Relaxed structures from a DFT study of interstitial Mg in La2O3 (Ia-3)

They can include metastable forms and reference structures, such as a clean host or a free molecule. Learned potentials proposed many of the starting structures, and made any amorphous part.

A periodic cell (La32MgO48, charge +2), relaxed in r2SCAN with forces of up to 0.12 eV/Å left:
81
Lattice="0 0 -11.3787 0 11.3787 0 11.3787 0 0" pbc="T T T"
La 2.805 3.143 -11.375
La 2.869 8.854 -11.373
O 4.138 1.468 -10.235
O 7.273 4.203 -10.247
O 1.575 7.177 -10.213
O 9.737 9.869 -10.198
O 1.118 4.139 -9.924
O 6.81 7.256 -9.91
O 4.548 9.81 -9.916
O 7.179 1.201 -9.824
O 4.194 4.521 -9.802
O 9.871 6.775 -9.824
O 10.569 1.265 -9.708
O 1.375 10.308 -9.686
La 5.676 2.884 -8.884
La 11.333 8.362 -8.889
Mg 0.245 0.001 -8.534
La 8.707 0 -8.535
La 2.521 5.692 -8.534
La 8.147 5.69 -8.533
La 3.334 11.377 -8.535
La 11.336 3.017 -8.18
La 5.678 8.497 -8.188
O 1.375 1.072 -7.383
O 10.569 10.116 -7.361
O 4.197 6.858 -7.268
O 4.546 1.571 -7.157
O 6.81 4.12 -7.16
O 9.873 4.604 -7.245
O 7.179 10.18 -7.244
O 1.115 7.239 -7.145
O 9.736 1.511 -6.873
O 1.576 4.203 -6.857
O 7.271 7.176 -6.823
O 4.14 9.911 -6.833
La 2.87 2.525 -5.697
La 8.488 3.191 -5.686
La 5.662 5.703 -5.678
La 2.804 8.235 -5.697
La 8.522 8.855 -5.67
La 5.687 11.371 -5.654
La 11.37 5.681 -5.641
La 11.295 0.112 -5.492
O 7.259 1.454 -4.513
O 4.076 4.215 -4.541
O 9.773 7.165 -4.542
O 1.539 9.962 -4.513
O 1.202 1.651 -4.226
O 10.187 4.095 -4.216
O 4.484 7.287 -4.234
O 6.884 9.739 -4.25
O 4.231 1.159 -4.111
O 7.113 4.538 -4.093
O 1.448 6.861 -4.101
O 9.88 10.203 -4.094
La 5.668 2.863 -3.165
La -0.001 8.504 -3.174
La 2.546 -0.001 -2.846
La 8.165 0 -2.844
La 3.155 5.69 -2.846
La 8.832 5.69 -2.847
La 0.001 2.875 -2.515
La 5.67 8.515 -2.527
O 9.882 1.177 -1.6
O 1.449 4.519 -1.591
O 7.113 6.839 -1.594
O 4.233 10.219 -1.579
O 4.483 4.093 -1.459
O 10.186 7.283 -1.474
O 1.201 9.727 -1.465
O 6.884 1.643 -1.443
O 1.541 1.417 -1.178
O 4.076 7.164 -1.151
O 7.258 9.925 -1.178
O 9.773 4.215 -1.148
La 11.295 11.267 -0.199
La 5.689 0.011 -0.038
La 8.523 2.521 -0.021
La 5.66 5.673 -0.012
La 11.372 5.699 -0.049
La 8.488 8.191 -0.004

A periodic cell (La32MgO48), relaxed in r2SCAN:
81
Lattice="0 0 -11.3787 0 11.3787 0 11.3787 0 0" pbc="T T T"
La 2.801 8.868 -11.375
La 5.74 11.325 -11.325
O 7.258 4.287 -10.266
O 4.132 1.454 -10.23
O 1.61 7.142 -10.206
O 9.923 6.807 -9.973
O 9.492 9.784 -9.974
O 10.21 1.595 -9.929
O 1.198 4.07 -9.926
O 4.453 9.777 -9.909
O 7.157 1.23 -9.779
O 4.242 4.566 -9.808
O 7.092 7.57 -9.79
O 1.399 10.271 -9.81
La 5.692 2.884 -8.866
La 0.015 8.47 -8.774
La 3.141 0.029 -8.552
Mg 8.435 8.627 -8.646
La 8.885 0.202 -8.458
La 2.508 5.666 -8.531
La 8.29 5.675 -8.466
La 0.042 2.852 -8.195
La 5.484 8.46 -8.183
O 7.291 9.962 -7.584
O 1.48 1.177 -7.255
O 9.931 4.472 -7.285
O 4.531 1.59 -7.168
O 4.151 6.773 -7.219
O 6.863 4.079 -7.142
O 1.217 7.283 -7.138
O 10.278 9.98 -7.142
O 1.584 4.219 -6.859
O 4.095 9.928 -6.857
O 9.845 1.536 -6.773
O 7.089 7.134 -6.799
La 0.014 0.013 -5.662
La 5.677 0.003 -5.708
La 2.846 2.522 -5.679
La 8.535 3.178 -5.666
La 5.672 5.661 -5.674
La 11.331 5.735 -5.736
La 8.597 8.776 -5.681
La 2.832 8.194 -5.644
O 7.256 1.448 -4.565
O 4.087 4.186 -4.471
O 9.778 7.135 -4.475
O 1.621 9.926 -4.49
O 6.797 9.808 -4.293
O 1.213 1.596 -4.183
O 10.207 4.103 -4.22
O 4.51 7.256 -4.206
O 4.261 1.104 -4.139
O 7.138 4.489 -4.07
O 1.467 6.858 -4.107
O 9.926 10.204 -4.081
La 5.688 2.822 -3.157
La 0.021 8.53 -3.183
La 8.871 5.644 -2.856
La 8.201 11.375 -2.888
La 2.529 0 -2.82
La 3.168 5.681 -2.835
La 0.008 2.84 -2.521
La 5.661 8.553 -2.546
O 9.898 1.152 -1.59
O 1.501 4.475 -1.594
O 7.14 6.856 -1.597
O 4.235 10.234 -1.554
O 6.835 1.553 -1.453
O 10.295 7.218 -1.537
O 1.121 9.809 -1.45
O 4.587 4.144 -1.425
O 9.809 4.207 -1.174
O 4.102 7.173 -1.152
O 7.291 9.91 -1.236
O 1.549 1.428 -1.102
La 8.609 8.182 -0.21
La 11.356 0.007 -0.001
La 8.513 2.546 -0.027
La 2.866 3.161 0.001
La 0.023 5.675 -0.011
La 5.69 5.715 -0.004

A periodic cell (La32MgO48, charge +1, atomic moments summing to 0.4 μB), relaxed in r2SCAN:
81
Lattice="0 0 -11.3787 0 11.3787 0 11.3787 0 0" pbc="T T T"
La 2.81 3.139 -11.373
La 2.852 8.86 -11.343
O 7.287 4.212 -10.256
O 4.165 1.476 -10.241
O 1.565 7.168 -10.21
O 9.732 9.862 -10.204
O 1.127 4.129 -9.931
O 9.864 6.73 -9.917
O 6.809 7.267 -9.894
O 4.553 9.819 -9.909
O 7.201 1.201 -9.826
O 4.21 4.516 -9.798
O 10.58 1.252 -9.711
O 1.406 10.335 -9.707
La 5.714 2.902 -8.878
La 11.262 8.324 -8.833
Mg 0.28 0.007 -8.553
La 3.351 0.016 -8.537
La 2.527 5.695 -8.536
La 8.196 5.762 -8.477
La 8.723 11.369 -8.53
La 11.336 3.01 -8.186
La 5.669 8.497 -8.174
O 1.392 1.092 -7.391
O 10.617 10.176 -7.38
O 9.856 4.537 -7.258
O 4.192 6.854 -7.27
O 7.181 10.183 -7.252
O 4.557 1.588 -7.156
O 1.195 7.249 -7.16
O 6.811 4.134 -7.148
O 9.728 1.504 -6.863
O 1.561 4.212 -6.867
O 7.156 7.176 -6.757
O 4.14 9.922 -6.831
La 2.86 2.532 -5.703
La 8.483 3.187 -5.686
La 5.633 5.693 -5.67
La 11.3 5.757 -5.712
La 2.803 8.236 -5.696
La 8.549 8.792 -5.715
La 5.705 11.362 -5.65
La 11.291 0.113 -5.502
O 7.259 1.451 -4.507
O 4.053 4.203 -4.518
O 9.745 7.163 -4.469
O 1.544 9.966 -4.511
O 1.206 1.647 -4.231
O 10.177 4.106 -4.23
O 4.465 7.283 -4.216
O 6.855 9.751 -4.239
O 4.232 1.154 -4.111
O 7.099 4.524 -4.083
O 1.427 6.869 -4.112
O 9.888 10.204 -4.104
La 5.662 2.856 -3.157
La 11.368 8.506 -3.172
La 8.166 11.36 -2.861
La 3.138 5.693 -2.844
La 8.82 5.682 -2.839
La 2.55 11.375 -2.846
La -0.001 2.876 -2.536
La 5.667 8.513 -2.526
O 9.888 1.167 -1.607
O 1.454 4.502 -1.601
O 7.105 6.837 -1.586
O 4.235 10.225 -1.573
O 4.484 4.093 -1.452
O 10.191 7.284 -1.479
O 1.205 9.724 -1.465
O 6.886 1.638 -1.439
O 1.546 1.414 -1.181
O 9.787 4.203 -1.165
O 7.263 9.922 -1.179
O 4.062 7.164 -1.139
La 11.296 11.255 -0.198
La 0.001 5.703 -0.056
La 5.701 0.004 -0.037
La 8.53 2.534 -0.023
La 5.667 5.678 0.001
La 8.492 8.173 -0.008

A periodic cell (La32MgO48), relaxed in r2SCAN with forces of up to 0.12 eV/Å left:
81
Lattice="0 0 -11.3787 0 11.3787 0 11.3787 0 0" pbc="T T T"
La 11.371 0.011 -11.362
La 5.773 0.075 -11.351
La 5.708 5.689 -11.352
La 8.645 2.638 -11.301
O 4.14 1.48 -10.206
O 7.311 4.304 -10.168
O 1.624 7.183 -10.233
O 9.8 9.915 -10.217
O 4.507 9.809 -10.011
O 10.285 1.551 -9.864
O 1.167 4.117 -9.927
O 6.88 7.307 -9.924
O 7.191 1.233 -9.753
O 4.235 4.549 -9.802
O 9.95 6.875 -9.809
O 1.468 10.208 -9.82
La 5.704 2.903 -8.888
La 0.025 8.54 -8.864
La 3.147 0.021 -8.602
La 8.878 0 -8.566
La 2.528 5.696 -8.55
La 8.24 5.747 -8.515
La 5.67 8.544 -8.269
La 0.022 2.862 -8.206
O 1.439 1.149 -7.286
O 9.941 4.557 -7.282
O 4.228 6.874 -7.301
O 7.177 10.181 -7.323
O 4.483 1.682 -7.223
O 6.878 4.113 -7.16
O 1.202 7.31 -7.154
O 10.168 9.748 -7.133
O 4.124 9.959 -6.952
O 9.759 1.468 -6.857
O 1.602 4.238 -6.85
O 7.251 7.183 -6.834
La 5.761 0.138 -5.963
La 11.334 0.006 -5.725
La 2.834 2.491 -5.7
La 8.549 3.211 -5.69
La 5.66 5.649 -5.734
La 0.026 5.723 -5.71
La 2.879 8.264 -5.692
La 8.485 8.894 -5.689
O 9.766 7.191 -4.569
O 1.489 9.914 -4.588
O 7.255 1.521 -4.523
O 4.096 4.17 -4.513
O 4.149 0.864 -4.323
O 4.542 7.214 -4.264
O 1.105 1.595 -4.241
O 10.24 4.141 -4.243
O 7.177 4.61 -4.14
O 1.469 6.878 -4.121
O 6.482 10.056 -4.12
O 9.82 10.231 -4.127
La 11.346 8.543 -3.217
La 5.752 2.916 -3.074
Mg 5.21 11.245 -3.006
La 3.168 5.667 -2.869
La 8.896 5.688 -2.852
La 2.314 0.03 -2.847
La 8.261 0.141 -2.802
La 0.001 2.889 -2.51
La 5.726 8.332 -2.549
O 4.164 10.007 -1.902
O 9.986 1.188 -1.566
O 1.493 4.539 -1.603
O 4.553 4.167 -1.458
O 7.213 6.795 -1.546
O 10.229 7.305 -1.483
O 1.111 9.8 -1.485
O 7.16 1.922 -1.436
O 9.872 4.286 -1.163
O 4.128 7.119 -1.167
O 7.262 9.975 -1.202
O 1.515 1.495 -1.13
La 2.86 8.864 -0.075
La 2.885 3.136 -0.046
La 0.056 5.727 -0.019
La 8.551 8.23 -0.008

A periodic cell (La64MgO96, charge +2), relaxed in r2SCAN:
161
Lattice="-11.3787 -11.3787 0 -11.3787 0 -11.3787 0 -11.3787 -11.3787" pbc="T T T"
O -13.01 -12.885 -21.571
O -15.926 -15.509 -21.29
O -18.553 -18.242 -21.181
La -14.567 -17.1 -19.913
La -14.036 -11.379 -19.913
Mg -11.129 -11.379 -19.913
La -17.072 -14.246 -19.589
La -11.407 -8.367 -19.549
O -9.994 -10.307 -18.762
O -18.519 -15.913 -18.658
O -12.175 -12.638 -18.745
O -15.562 -12.582 -18.627
O -18.221 -21.174 -18.536
O -15.911 -18.656 -18.53
O -13.008 -9.872 -18.254
O -21.175 -18.55 -18.231
O -15.461 -15.599 -18.213
La -14.217 -19.588 -17.071
La -17.06 -17.068 -17.065
La -19.904 -14.551 -17.069
La -17.077 -11.386 -17.054
La -8.497 -8.852 -17.068
La -14.239 -13.913 -17.041
La -11.373 -5.668 -17.038
La -11.448 -11.267 -16.874
O -15.477 -21.292 -15.893
O -18.657 -18.542 -15.924
O -12.972 -15.595 -15.925
O -9.829 -12.792 -15.892
O -15.485 -9.929 -15.91
O -12.543 -18.654 -15.594
O -18.224 -15.492 -15.602
O -15.874 -13.019 -15.628
O -10.171 -9.73 -15.603
O -12.543 -7.28 -15.605
O -15.605 -18.223 -15.483
O -21.285 -15.914 -15.48
O -9.923 -15.893 -15.482
O -12.87 -12.562 -15.509
O -7.139 -10.206 -15.488
La -17.062 -19.897 -14.551
La -11.37 -14.229 -14.543
La -19.574 -17.068 -14.223
La -13.898 -17.067 -14.223
La -14.562 -11.373 -14.213
La -8.838 -11.368 -14.204
La -3.183 -11.384 -14.234
La -13.904 -5.69 -14.223
La -11.37 -19.907 -13.904
La -17.061 -14.239 -13.894
La -5.697 -14.229 -13.899
La -11.37 -8.513 -13.882
O -9.923 -18.244 -12.964
O -15.604 -15.914 -12.964
O -18.518 -12.55 -12.958
O -7.138 -12.522 -12.961
O -12.828 -10.229 -12.996
O -9.904 -6.844 -12.965
O -12.869 -21.573 -12.938
O -12.542 -15.48 -12.852
O -21.55 -13.028 -12.843
O -10.204 -12.966 -12.843
O -15.897 -9.8 -12.849
O -4.495 -9.739 -12.819
O -6.845 -7.265 -12.845
O -12.543 -4.098 -12.841
O -15.476 -12.845 -12.553
O -12.972 -18.54 -12.522
O -18.655 -15.594 -12.521
O -7.279 -15.605 -12.545
O -4.106 -12.83 -12.536
O -9.782 -9.913 -12.538
O -12.955 -7.153 -12.544
La -8.565 -19.611 -11.371
La -17.058 -17.069 -11.383
La -11.371 -17.04 -11.391
La -14.217 -14.549 -11.375
La -19.876 -13.905 -11.378
La -8.525 -13.889 -11.374
La -17.038 -11.377 -11.398
La -11.369 -11.382 -11.378
La -5.698 -11.372 -11.392
La -14.213 -8.867 -11.382
La -2.859 -8.844 -11.406
La -8.524 -8.207 -11.377
La -11.373 -5.71 -11.409
La -14.255 -3.195 -11.385
O -9.782 -15.597 -10.219
O -12.955 -12.843 -10.22
O -18.615 -9.914 -10.239
O -7.253 -9.91 -10.216
O -15.493 -7.166 -10.231
O -4.083 -7.16 -10.234
O -9.797 -4.208 -10.214
O -10.259 -18.624 -9.913
O -15.911 -15.481 -9.915
O -18.222 -12.961 -9.909
O -6.817 -12.95 -9.917
O -12.531 -9.791 -9.927
O -10.206 -7.269 -9.921
O -12.839 -15.908 -9.8
O -9.902 -12.54 -9.794
O -15.596 -10.223 -9.801
O -4.184 -10.176 -9.819
O -7.14 -6.843 -9.788
O -12.867 -4.6 -9.819
O -0.796 -10.119 -9.702
O -9.994 -1.072 -9.686
La -11.374 -14.22 -8.858
La -17.049 -8.521 -8.884
La -5.693 -8.512 -8.858
La -11.408 -3.011 -8.897
La -8.851 -17.049 -8.543
La -19.415 -11.378 -8.534
La -13.886 -11.379 -8.534
La -8.194 -11.379 -8.533
La -8.85 -5.709 -8.525
La -3.188 -5.659 -8.533
La -11.373 -8.538 -8.21
La -5.67 -2.857 -8.184
O -15.595 -12.535 -7.265
O -9.903 -10.219 -7.274
O -12.839 -6.85 -7.268
O -7.174 -4.514 -7.264
O -4.546 -7.25 -7.157
O -1.487 -6.779 -7.249
O -10.259 -4.134 -7.155
O -10.206 -15.489 -7.147
O -12.53 -12.965 -7.141
O -6.817 -9.806 -7.149
O -7.253 -12.848 -6.852
O -12.954 -9.914 -6.848
O -9.782 -7.16 -6.849
O -4.113 -4.214 -6.837
O -7.237 -1.465 -6.83
La -14.212 -13.891 -5.686
La -17.04 -11.382 -5.669
La -11.37 -11.375 -5.689
La -8.527 -8.868 -5.694
La -2.876 -8.185 -5.683
La -11.371 -5.717 -5.676
La -5.712 -5.675 -5.679
La -8.565 -3.146 -5.697
O -9.784 -12.845 -4.53
O -7.28 -7.152 -4.523
O -1.578 -4.226 -4.524
O -10.204 -9.793 -4.224
O -6.88 -4.082 -4.233
O -4.519 -1.58 -4.218
O -12.829 -12.527 -4.071
O -7.139 -10.235 -4.107
O -4.244 -6.843 -4.098
La -11.372 -14.245 -3.186
La -5.698 -8.529 -3.168
La -8.838 -11.39 -2.863
La -8.216 -5.689 -2.845
O -4.244 -4.538 -1.592
O -6.88 -7.297 -1.456
O -9.83 -9.966 -1.176
La -11.449 -11.491 -0.194
La -5.712 -5.705 -0.009

A periodic cell (La64MgO96), relaxed in r2SCAN:
161
Lattice="-11.3787 -11.3787 0 -11.3787 0 -11.3787 0 -11.3787 -11.3787" pbc="T T T"
O -12.983 -12.853 -21.578
O -15.903 -15.462 -21.289
O -18.541 -18.226 -21.178
La -14.543 -17.034 -19.892
La -13.894 -11.389 -19.926
La -17.094 -14.242 -19.603
La -11.389 -8.536 -19.595
O -18.547 -15.91 -18.661
O -15.583 -12.587 -18.682
O -9.946 -10.243 -18.668
O -18.239 -21.172 -18.535
O -15.901 -18.649 -18.527
O -12.583 -13.011 -18.498
O -21.184 -18.542 -18.239
O -15.503 -15.588 -18.189
O -12.991 -9.927 -18.226
La -14.233 -19.586 -17.072
La -17.094 -17.104 -17.095
La -11.391 -17.061 -17.075
La -19.899 -14.518 -17.062
La -14.264 -13.867 -17.051
La -11.403 -11.382 -17.073
La -8.55 -8.886 -17.086
O -15.501 -21.299 -15.921
O -18.677 -18.564 -15.919
O -13.008 -15.578 -15.928
O -9.833 -12.849 -15.926
O -15.522 -9.872 -15.896
O -12.555 -18.637 -15.609
O -18.223 -15.552 -15.625
O -10.235 -9.814 -15.622
O -12.53 -7.273 -15.614
O -15.625 -18.228 -15.482
O -21.291 -15.912 -15.498
O -9.944 -15.9 -15.488
O -16.284 -12.716 -15.487
O -12.926 -12.534 -15.487
O -7.168 -10.238 -15.502
La -17.084 -19.93 -14.562
La -11.407 -14.222 -14.562
Mg -17.56 -11.529 -14.377
La -19.603 -17.107 -14.243
La -13.892 -17.085 -14.23
La -8.869 -11.395 -14.239
La -3.197 -11.389 -14.237
La -14.506 -11.247 -14.17
La -13.893 -5.692 -14.228
La -11.423 -19.895 -13.879
La -17.05 -14.434 -13.91
La -5.7 -14.239 -13.91
La -11.357 -8.527 -13.907
O -18.616 -12.763 -13.272
O -12.887 -21.603 -12.967
O -9.924 -18.234 -12.969
O -7.16 -12.552 -12.982
O -9.902 -6.853 -12.967
O -15.572 -15.984 -12.923
O -10.224 -12.981 -12.863
O -12.755 -10.204 -12.946
O -12.549 -4.093 -12.853
O -12.546 -15.487 -12.849
O -21.669 -12.958 -12.845
O -4.555 -9.805 -12.845
O -15.599 -9.471 -12.817
O -6.857 -7.301 -12.847
O -7.282 -15.598 -12.552
O -4.114 -12.855 -12.55
O -15.516 -12.793 -12.568
O -9.765 -9.925 -12.557
O -12.982 -18.54 -12.534
O -18.645 -15.668 -12.535
O -12.897 -7.105 -12.549
La -8.508 -19.632 -11.417
La -11.379 -17.081 -11.379
La -5.696 -17.051 -11.364
La -14.231 -14.546 -11.378
La -19.916 -13.9 -11.433
La -8.546 -13.914 -11.401
La -11.365 -11.386 -11.381
La -5.707 -11.398 -11.39
La -0.052 -11.384 -11.36
La -2.874 -8.878 -11.388
La -8.549 -8.215 -11.386
La -11.355 -5.657 -11.397
La -5.697 -5.728 -11.365
La -14.23 -3.178 -11.387
La -16.993 -11.313 -11.336
La -14.117 -8.748 -11.297
O -9.807 -15.621 -10.226
O -12.964 -12.854 -10.24
O -18.629 -9.915 -10.186
O -7.287 -9.927 -10.247
O -4.109 -7.166 -10.219
O -15.479 -7.084 -10.175
O -9.77 -4.203 -10.229
O -18.261 -12.96 -9.99
O -10.227 -18.673 -9.925
O -15.918 -15.494 -9.929
O -6.87 -12.976 -9.94
O -12.464 -9.846 -9.876
O -1.199 -9.796 -9.911
O -10.236 -7.264 -9.919
O -12.856 -15.908 -9.803
O -9.921 -12.569 -9.801
O -4.248 -10.245 -9.777
O -15.578 -10.142 -9.774
O -7.169 -6.851 -9.799
O -12.826 -4.525 -9.799
O -9.929 -1.165 -9.818
La -11.386 -14.236 -8.867
La -17.07 -8.509 -8.854
La -5.706 -8.521 -8.901
La -11.375 -2.847 -8.864
La -19.596 -11.383 -8.561
La -13.909 -11.388 -8.559
La -8.249 -11.38 -8.575
La -8.873 -17.082 -8.547
La -8.875 -5.693 -8.535
La -3.185 -5.69 -8.538
La -11.38 -8.534 -8.196
La -5.711 -2.84 -8.248
O -15.63 -12.548 -7.293
O -9.939 -10.229 -7.276
O -12.847 -6.843 -7.27
O -1.467 -6.843 -7.285
O -7.17 -4.526 -7.293
O -12.57 -12.979 -7.172
O -6.912 -9.723 -7.227
O -4.54 -7.293 -7.165
O -10.226 -4.109 -7.16
O -10.204 -15.469 -7.149
O -7.267 -12.819 -6.923
O -12.997 -9.918 -6.862
O -4.139 -4.234 -6.873
O -7.293 -1.468 -6.881
O -9.799 -7.155 -6.834
La -5.634 -11.254 -5.95
La -11.374 -17.064 -5.704
La -14.259 -13.91 -5.711
La -11.428 -11.393 -5.723
La -8.555 -8.888 -5.687
La -2.85 -8.184 -5.685
La -5.717 -5.711 -5.71
La -8.546 -3.173 -5.701
La -5.704 -0.006 -5.71
O -9.883 -12.861 -4.572
O -1.595 -4.233 -4.552
O -7.284 -7.197 -4.502
O -7.235 -10.511 -4.305
O -10.281 -9.786 -4.226
O -6.871 -4.121 -4.244
O -4.556 -1.597 -4.246
O -12.881 -12.547 -4.125
O -4.213 -6.795 -4.141
La -11.415 -14.239 -3.206
La -5.648 -8.47 -3.067
La -8.225 -5.692 -2.85
La -9.086 -11.357 -2.833
O -4.231 -4.536 -1.584
O -6.846 -7.208 -1.454
O -9.919 -9.899 -1.119

A periodic cell (La32MgO48, charge +2), relaxed in HSE06:
81
Lattice="0 0 -11.3787 0 11.3787 0 11.3787 0 0" pbc="T T T"
La 2.808 3.154 -11.374
La 2.868 8.858 -11.377
O 4.147 1.471 -10.236
O 7.263 4.207 -10.246
O 1.573 7.179 -10.212
O 9.74 9.872 -10.203
O 1.119 4.14 -9.919
O 6.814 7.254 -9.908
O 4.544 9.81 -9.913
O 7.191 1.2 -9.832
O 4.199 4.519 -9.801
O 9.876 6.784 -9.822
O 10.574 1.262 -9.701
O 1.381 10.309 -9.686
La 5.684 2.881 -8.887
La 11.339 8.371 -8.899
Mg 0.248 0 -8.535
La 3.34 0.001 -8.535
La 8.72 0.001 -8.535
La 2.521 5.689 -8.535
La 8.151 5.69 -8.535
La 11.338 3.009 -8.171
La 5.682 8.498 -8.182
O 1.381 1.071 -7.384
O 10.574 10.118 -7.369
O 4.198 6.859 -7.268
O 4.543 1.569 -7.157
O 6.814 4.126 -7.162
O 9.875 4.596 -7.246
O 1.119 7.239 -7.151
O 7.191 10.178 -7.238
O 9.74 1.507 -6.867
O 1.573 4.201 -6.858
O 7.264 7.172 -6.824
O 4.147 9.909 -6.834
La 2.868 2.521 -5.692
La 8.49 3.196 -5.687
La 5.657 5.7 -5.677
La 2.808 8.226 -5.696
La 5.687 11.375 -5.655
La 11.367 5.687 -5.647
La 8.495 8.85 -5.646
La 11.303 0.101 -5.502
O 7.256 1.455 -4.513
O 4.075 4.212 -4.54
O 9.776 7.165 -4.537
O 1.543 9.956 -4.506
O 1.197 1.643 -4.23
O 10.188 4.103 -4.216
O 4.483 7.282 -4.228
O 6.871 9.749 -4.241
O 4.231 1.159 -4.114
O 7.114 4.539 -4.099
O 1.445 6.862 -4.103
O 9.878 10.205 -4.104
La 5.668 2.866 -3.174
La 11.375 8.506 -3.178
La 2.543 0.001 -2.846
La 8.16 0 -2.845
La 3.156 5.689 -2.845
La 8.831 5.69 -2.845
La 11.375 2.874 -2.514
La 5.668 8.513 -2.517
O 9.878 1.174 -1.587
O 1.444 4.518 -1.588
O 7.114 6.841 -1.591
O 4.23 10.219 -1.577
O 6.872 1.631 -1.45
O 4.483 4.098 -1.463
O 10.188 7.276 -1.475
O 1.197 9.736 -1.461
O 1.542 1.424 -1.185
O 9.776 4.213 -1.153
O 4.075 7.167 -1.152
O 7.256 9.924 -1.178
La 11.303 11.278 -0.189
La 5.687 0.005 -0.037
La 8.496 2.53 -0.043
La 5.657 5.679 -0.014
La 11.367 5.692 -0.044
La 8.491 8.183 -0.006

A periodic cell (La32MgO48, charge +1, net moment 1 μB), relaxed in HSE06:
81
Lattice="0 0 -11.3787 0 11.3787 0 11.3787 0 0" pbc="T T T"
La 2.815 3.151 -11.376
La 5.665 5.681 -11.377
La 2.849 8.86 -11.351
O 7.278 4.212 -10.256
O 4.166 1.478 -10.242
O 1.558 7.17 -10.209
O 9.742 9.861 -10.209
O 1.13 4.128 -9.928
O 9.867 6.734 -9.918
O 6.815 7.264 -9.89
O 4.548 9.815 -9.911
O 7.211 1.198 -9.829
O 4.211 4.517 -9.798
O 10.585 1.255 -9.704
O 1.415 10.339 -9.711
La 5.716 2.898 -8.888
La 11.258 8.325 -8.836
Mg 0.288 0.006 -8.554
La 3.36 0.014 -8.537
La 2.521 5.698 -8.537
La 8.199 5.771 -8.472
La 8.738 11.364 -8.529
La 11.344 3.006 -8.173
La 5.675 8.499 -8.169
O 1.4 1.09 -7.391
O 10.629 10.175 -7.387
O 9.858 4.532 -7.259
O 4.195 6.853 -7.268
O 4.551 1.59 -7.156
O 6.817 4.138 -7.155
O 1.202 7.25 -7.161
O 7.193 10.18 -7.243
O 9.731 1.501 -6.855
O 1.562 4.213 -6.868
O 7.151 7.174 -6.753
O 4.147 9.917 -6.832
La 2.856 2.529 -5.696
La 8.487 3.191 -5.687
La 5.635 5.688 -5.672
La 11.292 5.767 -5.719
La 2.808 8.227 -5.694
La 8.534 8.787 -5.703
La 5.7 11.364 -5.652
La 11.298 0.1 -5.509
O 7.253 1.451 -4.506
O 4.052 4.201 -4.52
O 9.741 7.165 -4.463
O 1.545 9.96 -4.503
O 1.198 1.641 -4.235
O 10.174 4.114 -4.23
O 4.467 7.274 -4.213
O 6.845 9.761 -4.233
O 4.228 1.156 -4.114
O 7.099 4.524 -4.087
O 1.424 6.872 -4.115
O 9.882 10.201 -4.115
La 5.659 2.86 -3.166
La 11.366 8.505 -3.173
La 8.162 11.359 -2.86
La 2.545 -0.001 -2.847
La 3.14 5.691 -2.846
La 8.825 5.679 -2.838
La 11.375 2.881 -2.534
La 5.664 8.514 -2.518
O 9.884 1.169 -1.599
O 1.454 4.502 -1.601
O 7.107 6.841 -1.582
O 4.23 10.225 -1.57
O 4.487 4.101 -1.457
O 10.192 7.275 -1.477
O 1.198 9.732 -1.461
O 6.872 1.627 -1.448
O 1.547 1.423 -1.19
O 9.787 4.198 -1.165
O 7.256 9.922 -1.18
O 4.063 7.166 -1.14
La 11.304 11.271 -0.192
La -0.001 5.695 -0.052
La 5.697 0.001 -0.033
La 8.501 2.533 -0.041
La 8.495 8.173 -0.006

A periodic cell (La32MgO48, charge +2), relaxed in DD-RSH-CAM:
81
Lattice="0 0 -11.3787 0 11.3787 0 11.3787 0 0" pbc="T T T"
La 2.81 3.161 -11.375
O 4.153 1.471 -10.234
O 7.257 4.209 -10.246
O 1.57 7.181 -10.21
O 9.74 9.87 -10.206
O 1.122 4.143 -9.918
O 6.818 7.253 -9.905
O 4.54 9.813 -9.912
O 7.199 1.203 -9.836
O 4.198 4.517 -9.803
O 9.876 6.79 -9.822
O 10.596 1.245 -9.683
O 1.38 10.316 -9.681
La 5.684 2.881 -8.893
La 11.343 8.376 -8.904
Mg 0.266 0 -8.535
La 3.343 0 -8.535
La 8.733 0.001 -8.534
La 2.516 5.69 -8.536
La 8.148 5.689 -8.536
La 11.341 3.004 -8.166
La 5.683 8.497 -8.176
O 1.379 1.065 -7.388
O 10.595 10.135 -7.387
O 4.198 6.86 -7.266
O 4.538 1.567 -7.157
O 6.817 4.127 -7.164
O 9.875 4.591 -7.246
O 1.121 7.236 -7.152
O 7.199 10.175 -7.235
O 9.741 1.509 -6.863
O 1.571 4.198 -6.86
O 7.258 7.17 -6.825
O 4.154 9.908 -6.835
La 5.687 0 -5.656
La 2.866 2.517 -5.69
La 8.491 3.2 -5.686
La 5.656 5.697 -5.678
La 2.809 8.219 -5.696
La 11.365 5.688 -5.649
La 8.48 8.849 -5.633
La 11.305 0.094 -5.507
O 7.252 1.455 -4.508
O 4.075 4.209 -4.538
O 9.777 7.165 -4.534
O 1.541 9.952 -4.499
O 1.195 1.637 -4.233
O 10.185 4.108 -4.215
O 4.48 7.276 -4.227
O 6.868 9.752 -4.238
O 4.229 1.161 -4.118
O 7.111 4.535 -4.101
O 1.443 6.864 -4.106
O 9.875 10.203 -4.111
La 5.665 2.866 -3.18
La 11.375 8.505 -3.18
La 2.539 0.001 -2.845
La 8.155 0 -2.845
La 3.158 5.689 -2.846
La 8.833 5.69 -2.845
La 11.375 2.875 -2.511
La 5.665 8.512 -2.511
O 9.875 1.177 -1.581
O 1.443 4.516 -1.586
O 7.111 6.844 -1.589
O 4.229 10.217 -1.573
O 6.869 1.629 -1.453
O 4.481 4.104 -1.464
O 10.186 7.271 -1.476
O 1.196 9.741 -1.458
O 1.541 1.428 -1.191
O 9.777 4.213 -1.157
O 4.074 7.17 -1.154
O 7.252 9.924 -1.182
La 11.305 11.285 -0.184
La 8.481 2.53 -0.055
La 5.686 0.002 -0.036
La 5.655 5.683 -0.012
La 11.364 5.69 -0.042
La 8.491 8.178 -0.006
La 2.867 8.862 0
